Calculated properties

| crystal | space group | system | measured | functional | remark | result |
|---|---|---|---|---|---|---|
| SnSi | P21 | - | - | r2SCAN | - | transverse speed of sound in a polycrystal 2.873 km/s; elastic Debye temperature 326.2 K |
| zinc-blende AlP | F-43m | +1.6% uniaxial strain along [110], other dimensions held | unstrained AlP (zinc blende, F-43m): band gap = 2.43 eV (298 K) | PBEsol | - | calculated band gap 1.39 eV |
| NbScSi2 | Pmn2_1 | (010) biaxial strain, ε_∥ = +2.4%, ε_⊥ = 0 | - | PBEsol | - | lowest optical phonon at the zone centre (negative if imaginary) 144.2 cm⁻¹ |
| Ba2ZrS4 | I4/mmm | +1% biaxial strain in the (001) plane | - | PBEsol | - | strain normal to the (001) plane -0.541 % |
| W2SSe3 | P-3m1 | - | - | PBE+D3(BJ) | - | density 9.163 g/cm³; mean distance to the nearest neighbour 2.494 Å; lattice constant a 3.248 Å; lattice constant c 25.26 Å; mean distance from the W site to its 6 nearest neighbours 2.504 Å |
| GaScN2 | P4/mmm | using the ScInN2 cell parameters | - | PET-OMAD-S (machine-learned potential) | - | shear modulus (Hill average) 88.94 GPa; Young's modulus (Hill average) 209.4 GPa; elastic constant C11 288.1 GPa; elastic constant C12 -38.15 GPa; elastic constant C13 80.48 GPa; elastic constant C33 151.7 GPa |
| GeInSbTe4 | - | sheet | - | r2SCAN | doubtful | electron affinity 4.94 eV |
| AgO4I | I-42m | +0.5% (001) biaxial strain | - | vdW-DF-C09 | - | lowest optical phonon at the zone centre (negative if imaginary) 79.12 cm⁻¹ |
| beryllium chloride | P-3m1 | - | - | PBE+D3 | without LO-TO splitting | top optical phonon 521 cm-1 |
| Ca2BaPAs | P4mm | (100) biaxial strain, ε_∥ = +1.6%, ε_⊥ = 0 | - | PBE | - | energy relative to the unstrained cell 3.678 meV/atom; mean in-plane stress, positive in tension 1.017 GPa |
| Co2W2CS | Pmn2_1 | - | - | revTPSS | - | calculated band gap 0.00 eV |
| In4Sb3Bi | Pmm2 | - | - | MACE-MPA-0 (machine-learned potential) | - | energy of formation -0.08 eV/atom |
| bcc scandium | - | - | Sc (P63/mmc): volume = 24.81 Å³/atom (diffraction) | SevenNet-0 (machine-learned potential) | - | volume 24.8 Å³/atom |
| rhombohedral AlBiO3 | R3c | uniaxial strain ε = +2.4% along [0001] | - | PET-MAD-S 1.6 (machine-learned potential) | - | energy relative to the unstrained cell 4.475 meV/atom; uniaxial stress, positive in tension 5.337 GPa |
| Sc3BiO6 | R3 | +1% uniaxial strain along [0001] | - | PBEsol | - | mean transverse strain -0.242 % |
| Pt2CoFe | I-4m2 | - | - | EAM (force field) | without LO-TO splitting | top optical phonon 230 cm-1 |